Calculations on wurtzite indium(III) arsenide with DFT (PBE) (remark: doubtful) yield a shear modulus (Hill average) of 22.74 GPa, a Young's modulus (Hill average) of 58.99 GPa, an elastic constant C11 of 80.42 GPa, an elastic constant C12 of 38.63 GPa, an elastic constant C13 of 25.15 GPa and an elastic constant C33 of 97.40 GPa. Experimentally, InAs (F-43m) has a shear modulus of 29.5 GPa (isotropic average of measured elastic constants) and a Young's modulus of 74 GPa.